Calculated properties

With GAM, we obtain for monoclinic AgAs2La2O in #12 (uniaxial [001] strain of +1.6%) a theoretical energy band gap of 0.21 eV.
With LDA, we obtain for monoclinic CuNiTiW in #6 a theoretical energy band gap of 0.00 eV.
Calculations on orthorhombic GeIn2P4Sn in #42 ((001) plane strained biaxially by -1.5%) with PET-OMAD-S (machine-learned potential) yield a strain-induced change in total energy of 2.409 meV per atom and an average in-plane stress (tensile positive) of -1.107 GPa.
Calculations on high quartz (O2Si) (uniaxial [0001] strain of +1.2%) with evGW@r2SCAN yield a theoretical minimum direct energy gap of 9.912 eV. Experiment gives unstrained O2Si (P42/mnm) an optical gap of 8.75 eV (single crystal, 290 K, optical absorption threshold).
Calculations on AgBSe2 in I-42d with vdW-DF-C09 yield an average volume per atom of 19.2 Å³ per atom.
With PBEsol, we obtain for Pb2SnZn2Se5 in I4mm an average volume per atom of 24.5 Å³ per atom.
Calculations on monoclinic C15H7Cl2N4O2 in #14 with rVV10 (remark: doubtful: the gap is so narrow that the bands may be inverted) yield an effective mass of electrons of 0.91 m₀.
Calculations on rhombohedral RhTi2V3 in #166 with HSE06 yield a D(E) averaged from about 0.2 eV below to about 0.2 eV above EF of 0.291 states/eV per atom, an arithmetic mean of the Voigt and Reuss shear moduli of 82.98 GPa, a Young's modulus (Voigt–Reuss–Hill average) of 218.4 GPa, an elastic constant C11 of 285.7 GPa, an elastic constant C12 of 132.0 GPa and an elastic constant C13 of 156.0 GPa.
With PBEsol, we obtain for rhombohedral BaGa2In2O7 in #155 a ΔEf of -1.72 eV per atom.
With GAM, we obtain for tetragonal BaCl4Pb in #123 a lowest optical-branch frequency at the BZ center (negative for an imaginary mode) of 18.27 cm-1, a one-third of the trace of the high-frequency dielectric tensor of 3.433, an isotropically averaged refractive index n(λ → ∞) of 1.853 and a birefringence Δn (ne − no) of -0.037.
Calculations on trigonal MnO6RaTe in #149 with PBEsol yield a bulk elastic modulus of 100 GPa.
Calculations on Ca3Mg2Cu2P4 in P-3m1 with r2SCAN yield a ΔEf of -1.04 eV per atom.
Calculations on tetragonal HfO4W in #129 ((001) plane strained biaxially by -1%) with PBEsol yield a D(E) averaged from about 0.4 eV below to about 0.4 eV above EF of 0.712 states/eV per atom, a strain-induced change in total energy of 4.599 meV per atom and an average in-plane stress (tensile positive) of -6.373 GPa.
With rVV10, we obtain for monoclinic C2H4N2O2 in #14 a theoretical minimum direct energy gap of 3.418 eV.
Calculations on tetragonal C2Ca in #139 (pressurized to 6 GPa) with PBEsol+D3(BJ) yield an average volume per atom of 13.8 Å³ per atom. As measured, C2Ca (P-1) at ambient pressure has a volume of 16.32 Å³/atom (diffraction).
With PET-OMAD-S (machine-learned potential), we obtain for tetragonal IrPt3Sr2Tl4 in #115 a ΔEf of -0.24 eV per atom.